Simulation summary

| Formula | Symmetry | Case | experiment | Functional | Remark | Result |
|---|---|---|---|---|---|---|
| Zr2Hf2S7Se | P3m1 | +1% axial strain in the [0001] direction | - | HSE06+D3 | - | lattice parameter along the a axis 3.651 Å; lattice constant c 24.48 Å; crystallographic density D_x 4.952 g/cm^3; average nearest-neighbor distance 2.555 Å; shortest Zr–neighbor distance in the first coordination shell 2.541 Å; maximum first-shell bond length around zirconium 2.672 Å |
| AlNiCoTa | F-43m | - | - | DFT (r2SCAN) | doubtful: a missing or small moment may come from starting with too little spin, or none | lattice parameter along the a axis 5.912 Å; crystallographic density D_x 10.46 g/cm^3; average nearest-neighbor distance 2.560 Å |
| CO2-III | Cmce | - | CO2 (solid, Pa-3): density 1564 kg/m³ (194.25 K, solid at equilibrium with its vapour) | HSE06+D3 | - | lattice parameter along the a axis 5.579 Å; lattice parameter b 4.975 Å; crystallographic density D_x 1.605 g/cm^3; average nearest-neighbor distance 1.162 Å; shortest C–neighbor distance in the first coordination shell 1.162 Å; maximum first-shell bond length around carbon 1.162 Å |
| Fe2WCSn | P4/mmm | - | - | DFT-PBEsol | - | lattice parameter along the a axis 3.928 Å; lattice constant c 4.102 Å; crystallographic density D_x 11.18 g/cm^3; average nearest-neighbor distance 2.144 Å; shortest C–neighbor distance in the first coordination shell 1.964 Å; maximum first-shell bond length around carbon 2.051 Å |
| Cu2Pt3Rh2 | R3m | under an applied pressure of 8 GPa | - | DFT (r2SCAN) | - | lattice parameter along the a axis 2.694 Å; lattice constant c 45.25 Å; crystallographic density D_x 16.08 g/cm^3; average nearest-neighbor distance 2.595 Å; shortest Rh–neighbor distance in the first coordination shell 2.570 Å; maximum first-shell bond length around rhodium 2.721 Å |
| NiCo3Ge4 | C2/m | - | - | DFT (r2SCAN) | - | lattice parameter along the a axis 11.65 Å; lattice parameter b 3.766 Å; lattice constant c 4.838 Å; crystallographic density D_x 8.383 g/cm^3; average nearest-neighbor distance 2.376 Å; conventional-cell β 101.0 degrees |
| C4H4As8 | P21/c | under an applied pressure of 4 GPa | - | r2SCAN+D3(BJ) | - | lattice parameter along the a axis 8.503 Å; lattice parameter b 5.838 Å; lattice constant c 11.60 Å; crystallographic density D_x 4.511 g/cm^3; average nearest-neighbor distance 1.622 Å; shortest As–neighbor distance in the first coordination shell 1.919 Å |
| Ga6NP5 | P3m1 | ε_biax = -0.5% in the (0001) plane | - | DFT (r2SCAN) | - | lattice parameter along the a axis 3.741 Å; lattice constant c 18.42 Å; crystallographic density D_x 4.368 g/cm^3; average nearest-neighbor distance 2.249 Å; shortest Ga–neighbor distance in the first coordination shell 1.959 Å; maximum first-shell bond length around gallium 2.354 Å |
| FePt2Ni3 | Pmmm | at 4 GPa | - | DFT (r2SCAN) | - | lattice parameter along the a axis 2.662 Å; lattice constant c 7.957 Å; crystallographic density D_x 13.95 g/cm^3; average nearest-neighbor distance 2.524 Å; mean distance between the iron site and the 12 closest atoms 2.549 Å |
| CaCu2O3 | Cmmm | - | - | DFT (r2SCAN) | - | lattice parameter along the a axis 3.879 Å; lattice parameter b 11.35 Å; lattice constant c 3.227 Å; crystallographic density D_x 5.032 g/cm^3; average nearest-neighbor distance 1.990 Å |
| CsBrCl2 | P63/mmc | - | - | hybrid DFT (HSE06) | - | lattice parameter along the a axis 5.707 Å; lattice constant c 14.72 Å; crystallographic density D_x 2.269 g/cm^3; average nearest-neighbor distance 2.675 Å; shortest Br–neighbor distance in the first coordination shell 2.386 Å; maximum first-shell bond length around bromine 2.386 Å |
| V2AlC MAX phase | P63/mmc | -1.6% biaxial strain in the (11-20) plane | unstrained V2AlC (P63/mmc): a = 2.91, c = 13.14 Å (powder, XRD), density 4.81 g/cm³ (polycrystal) | DFT (r2SCAN) | - | lattice parameter along the a axis 2.859 Å; lattice constant c 12.91 Å; crystallographic density D_x 5.055 g/cm^3; average nearest-neighbor distance 2.165 Å; shortest V–neighbor distance in the first coordination shell 1.992 Å; maximum first-shell bond length around vanadium 2.011 Å |
| PdCaBN | P4/nmm | - | a = 3.774, c = 7.609 Å (tetragonal) | DFT (r2SCAN) | - | lattice parameter along the a axis 3.760 Å; lattice constant c 7.653 Å; crystallographic density D_x 5.258 g/cm^3; average nearest-neighbor distance 1.848 Å |
| Co2IrW | Cmcm | ε_biax = -0.8% in the (010) plane | - | DFT-PBEsol | - | lattice parameter along the a axis 5.250 Å; lattice parameter b 8.998 Å; lattice constant c 4.117 Å; crystallographic density D_x 16.87 g/cm^3; average nearest-neighbor distance 2.517 Å; shortest W–neighbor distance in the first coordination shell 2.524 Å |
| BiAgS | P1 | under an applied pressure of 4 GPa | - | DFT-PBEsol | - | lattice parameter along the a axis 4.264 Å; lattice parameter b 5.572 Å; lattice constant c 6.154 Å; crystallographic density D_x 8.390 g/cm^3; average nearest-neighbor distance 2.520 Å; shortest Ag–neighbor distance in the first coordination shell 2.398 Å |
| C12H12Br4CuN2 | P-1 | at 2 GPa | C12H12Br4CuN2 (P-1): a = 6.244, b = 7.459, c = 9.59 Å (single crystal, 120 K, single-crystal X-ray diffraction, on the paper's own axes) | r2SCAN+D3(BJ) | - | lattice parameter along the a axis 6.357 Å; lattice parameter b 7.410 Å; lattice constant c 8.068 Å; crystallographic density D_x 2.772 g/cm^3; average nearest-neighbor distance 1.308 Å; shortest Cu–neighbor distance in the first coordination shell 2.397 Å |